Experiment gives unstrained PbO2 (P42/mnm) a volume of 13.87 Å³/atom (diffraction). At the r²SCAN level, PbO2 (C2/m) (+1% uniaxial strain along [010]) shows a cell volume per atom of 14.7 Å^3/atom.
According to HSE06+D3(BJ), NS2O (P-1) (external pressure of 8 GPa) has a cell volume per atom of 13.8 Å^3/atom.